When YInAlGaO6 (R3) is calculated with MACE-MPA-0 (machine-learned potential), the ΔEf is -2.6 eV atom⁻¹.
When the (110) facet of ZrSnS4 (Imma, orthorhombic) (7.6 Å thick layer) is calculated with MACE-MPA-0+D3(BJ) (machine-learned potential), the surface formation energy is 0.6 J/m2.
We ran HSE06@PBE on the (010) facet of Al2PSb (Cm, monoclinic) (8.3 Å thick layer) and found that its calculated band gap Eg is 1.6 eV.
When the (010) facet of V2SbTeS (P21/m, monoclinic) (9.9 Å thick layer) is calculated with DFT (PBEsol), the vacuum work function is 4.6 eV.
We ran PET-OMAD-S (machine-learned potential) on the (111) facet of Au (gold) (14.5 Å thick layer) and found that its surface formation energy is 1.0 J/m2. In experiments on Au (Fm-3m), the mean surface energy is 1.41 J/m² (near melting point).
We ran PET-OMat-S (machine-learned potential) on CoCu (C2/m) (remark: without LO-TO splitting) and found that its top zone-centre optical mode is 279 1/cm.
When cubic boron nitride is calculated with DFT (PBE), the a is 3.621 Å, the ρ_calc is 3.471 g/cc, the mean nearest-neighbor separation is 1.568 Å and the B–neighbour distance averaged over the 4 closest atoms is 1.568 Å. In experiments on BN (F-43m), a = 3.616 Å (cubic, 300 K) and the density is 3480 kg/m³ (cubic (β)).
We ran DFT (PBEsol) on the (11-20) facet of LiCdO2 (R-3m, rhombohedral) (9.6 Å thick layer) and found that its surface formation energy is 1.0 J/m2.
We ran optB88-vdW on the (100) facet of C54 titanium digermanide (3.8 Å thick layer) (remark: doubtful: it includes the strain energy of another functional's geometry) and found that its surface formation energy is 1.5 J/m2.
We ran DFT (PBEsol) on the (110) facet of MnFePdNi (P4mm, tetragonal) (3.8 Å thick layer) and found that its mean nearest-neighbor separation is 2.429 Å, its distance between the top and bottom atomic planes of the slab is 2.068 Å and its smallest interatomic separation is 2.323 Å.
We ran DFT (PBEsol) on the (11-20) surface of Cs2GeCS (P-6m2) (7.1 Å film) (remark: doubtful: the cells may differ in a second way, such as a distortion that only some of them made, so their differences needn't come from the stated change) and found that its mean nearest-neighbor separation is 2.760 Å, its distance between the top and bottom atomic planes of the slab is 8.484 Å and its smallest interatomic separation is 1.816 Å.
We ran DFT (PBE) on a (111) film of TiH2 (about 8 Å thick, with Cl for the outermost H) and found that its D(E) averaged from about 0.2 eV below to about 0.2 eV above EF is 0.426 states/eV per atom.
When the (10-10) facet of moncheite (platinum ditelluride) (7.0 Å thick layer) is calculated with SevenNet-l3i5 (machine-learned potential), the surface formation energy is 0.3 J/m2.
When the (101) facet of CuO (copper(II) oxide) (P42/mmc, tetragonal) (5.1 Å thick layer) is calculated with DFT (PBE), the D(E) averaged from about 0.2 eV below to about 0.2 eV above EF is 0.719 states/eV per atom.
When the (111) facet of L12 Ni3Fe (4.0 Å thick layer) is calculated with MACE-MPA-0 (machine-learned potential), the surface formation energy is 1.9 J/m2.
We ran DFT (PBE) on a neutral P-on-Al antisite in zinc blende aluminium phosphide (F-43m, cubic) (P-rich limit, 54-atom supercell) (remark: doubtful: it includes the strain energy of another functional's geometry) and found that its formation enthalpy is 1.7 eV.
When the (110) surface of HfZrC2 (P4/mmm) (4.6 Å film) is calculated with r2SCAN meta-GGA, the calculated band gap Eg is 0.0 eV.
We ran DFT (PBEsol) on a freestanding sheet of GaAlO3 (R3m, rhombohedral) (1 monolayer) (remark: doubtful) and found that its E_vac − E_VBM is 6.0 eV.
We ran DFT (PBE) on a neutral Ru vacancy in KBa3Ru2O9 (P63/mmc) (30-atom cell) and found that its calculated energy separation between the highest filled and lowest empty states is 0.000 eV.
When the (001) facet of ScAlO3 (scandium aluminate) (C2/m, monoclinic) (5.8 Å thick layer) is calculated with DFT (PBEsol), the EA is 3.3 eV.
When the (110) facet of B2 WMo (17.8 Å thick layer) is calculated with r2SCAN meta-GGA, the D(E) averaged from about 0.2 eV below to about 0.2 eV above EF is 0.582 states/eV per atom.
When the (11-20) surface of Pb2SnCd2S5 (R3m) (8.0 Å film) is calculated with DFT (PBEsol), the mean nearest-neighbor separation is 2.583 Å, the distance between the top and bottom atomic planes of the slab is 6.702 Å and the smallest interatomic separation is 2.496 Å.
We ran DFT (PBE) on rutile SnO2 (P42/mnm) and found that its a is 4.816 Å, its unit-cell parameter c is 3.230 Å, its ρ_calc is 6.681 g/cc, its mean nearest-neighbor separation is 2.084 Å and its smallest interatomic separation is 2.084 Å. Experimentally, it has a = 4.74, c = 3.187 Å (powder, room-temperature XRD) and a density of 7 g/cm³ (288 to 298 K).
We ran DFT (PBE) on Mn substituting for Ag in AgCuBr2 (R3m) (1 in 7) and found that its a is 4.175 Å, its unit-cell parameter c is 21.41 Å, its ⟨d⟩ from the doped site to its 4 NNs is 2.540 Å and its relative change in volume per atom is -0.017 %.